First-principles data

Calculations on CdPb3SeTe3 (space group P4/mmm) with PET-OMat-S (machine-learned potential) yield a lowest zone-center optical phonon frequency (negative if imaginary) of -78.00 1/cm.
Calculations on B1 magnesium sulfide (-1.5% uniaxial strain along [001]) with GW (G₀W₀@PBE) yield a calculated energy band gap of 4.16 eV.
With GFN1-xTB (tight binding), we obtain for alpha-PbO2-type titanium dioxide (+0.75% biaxial strain in the (100) plane) (remark: doubtful) a conduction-band effective mass of 4.33 m0. In the lab, unstrained TiO2 (anatase, I41/amd) shows an electron mass of 1 m_e (single crystal).
With PBEsol, we obtain for LaMnAu2 (space group P4/mmm) (+2% biaxial strain in the (001) plane) a DOS within ~0.2 eV of EF of 0.714 states/eV per atom, a Fermi-surface average of vF of 4.109 10⁵ m/s, a spin polarization near EF of -33.90 %, a largest on-site spin moment of 3.946 Bohr magnetons, an energy difference ΔE with respect to the unstrained lattice of 4.974 meV per atom and an average in-plane normal stress (+ tensile, − compressive) of 1.691 GPa.
With r2SCAN, we obtain for NbRu₂Ti (space group Fm3̄m) a K0 of 241 GPa.
Calculations on HfMn6Sn6 (space group P6/mmm) with PBE yield a total magnetic moment per atom of 0.98 μB per atom.
Calculations on AlGaP₄Sc₂ (space group P3m1) with PBEsol yield a formation enthalpy of -0.62 eV atom⁻¹.
Calculations on GeS₄Sb₂ (space group I4̄m2) with PET-OMAD-S (machine-learned potential) yield a lowest zone-center optical phonon frequency (negative if imaginary) of -146.1 1/cm.
Calculations on CoGe₂Ni₃Si₂ (space group Pm) (+1% uniaxial strain along [001]) with r2SCAN yield a maximum first-shell bond length around cobalt of 2.841 Å.
With revPBE, we obtain for Cu₂SeTe (space group P6̄m2) (-3% biaxial strain in the (0001) plane, other dimensions held) (remark: without LO-TO splitting) a highest-frequency Γ mode without LO–TO splitting of 175 1/cm.
Calculations on Na₂O₄SnSr (space group P6̄m2) with PBEsol (remark: doubtful: it includes the strain energy of another functional's geometry) yield a formation enthalpy of -1.85 eV atom⁻¹.
Calculations on Hf₅N₆Ti (space group P4/mmm) (-1% uniaxial strain along [100]) with PBEsol yield a DOS within ~0.4 eV of EF of 0.329 states/eV per atom, an energy difference ΔE with respect to the unstrained lattice of 1.291 meV per atom and a uniaxial stress (tension positive) of -3.865 GPa.
With PET-OMat-S (machine-learned potential), we obtain for CdGe₂P₄Sn (space group Cm) a lowest zone-center optical phonon frequency (negative if imaginary) of 44.43 1/cm.
Calculations on Co5AgCu2 (space group Pm) (+1.6% biaxial strain in the (100) plane) with MACE-MPA-0 (machine-learned potential) yield an energy difference ΔE with respect to the unstrained lattice of 4.671 meV per atom and an average in-plane normal stress (+ tensile, − compressive) of 3.751 GPa.
With LDA, we obtain for O₉Pb₃Ti₂Zr (space group Pmm2) (+3% biaxial strain in the (010) plane, other dimensions held) (remark: doubtful) a conduction-band effective mass of 1.09 m0.
Calculations on Cd5HgS2Se4 (space group P3m1) with PBE yield an atomic volume of 28.7 Å³ per atom.
With HSE06@PBE, we obtain for alpha-beryllium chloride a calculated energy band gap of 7.91 eV.
With optB88-vdW, we obtain for Rb2TeBrF6 (space group Fm-3m) an atomic volume of 23.6 Å³ per atom.
Calculations on La₂Lu₄Mn₂₃ (space group Imm2) with PBE yield a total magnetic moment per atom of 0.42 μB per atom.
With revPBE, we obtain for Na (space group Im-3m) a DOS within ~0.2 eV of EF of 0.451 states/eV per atom and a Fermi-surface average of vF of 11.02 10⁵ m/s.
With PET-OMat-S (machine-learned potential), we obtain for NbSi₂Ta (space group Pmmm) a K0 of 165 GPa.
Calculations on anatase-type ZrO2 (space group I41/amd) with PBEsol yield a static dielectric constant of 15.5. In the lab, ZrO2 (phase not stated) shows a static permittivity of 25.
With AM05, we obtain for Br₃CsCu₂ (space group Cmcm) (on the lattice of CsCu2I3) a directional harmonic mean hole mass ⟨1/mh*⟩⁻¹ of 2.521 m0.
Calculations on Ti2N2ClBr (space group Pmm2) (+0.75% biaxial strain in the (001) plane) with MACE-MPA-0+D3(BJ) (machine-learned potential) yield an atomic volume of 17.5 Å³ per atom.
Calculations on CuF₄Na₂ (space group P2₁/c) with PBE+D3 (remark: doubtful) yield a directional harmonic mean hole mass ⟨1/mh*⟩⁻¹ of 7.918 m0.
With SevenNet-l3i5 (machine-learned potential), we obtain for Hf₂O₉Pb₃Zr (space group Pmm2) a formation enthalpy of -2.52 eV atom⁻¹.
With GFN1-xTB (tight binding), we obtain for rhombohedral molybdenum disulphide (remark: doubtful: it relaxed to a cell whose proportions differ from the given one's by over 8%) a K0 of 53 GPa. Measurements on MoS2 (R3m) find a bulk modulus of 49 GPa (3-layer polytype, powder, 300 K, synchrotron X-ray diffraction).
With r2SCAN, we obtain for ReSTe (space group P6₃mc) a DOS within ~0.2 eV of EF of 0.747 states/eV per atom.
With HSE06@PBE, we obtain for HfS₆SnZr (space group P3m1) (+2% biaxial strain in the (0001) plane) a calculated min. direct gap of 2.548 eV.
With HSE06@PBE, we obtain for S₂SnZn (space group R3m) (+1.2% biaxial strain in the (0001) plane) a calculated energy band gap of 1.43 eV.
With PBE, we obtain for Al2NP (space group P3m1) (-2.4% uniaxial strain along [1-100]) (remark: doubtful: the k-mesh, or the interpolation on it, may be too coarse) a lowest zone-center optical phonon frequency (negative if imaginary) of 147.9 1/cm.
Calculations on AlAs₃In₂ (space group I4̄m2) with PBE yield a formation enthalpy of -0.31 eV atom⁻¹.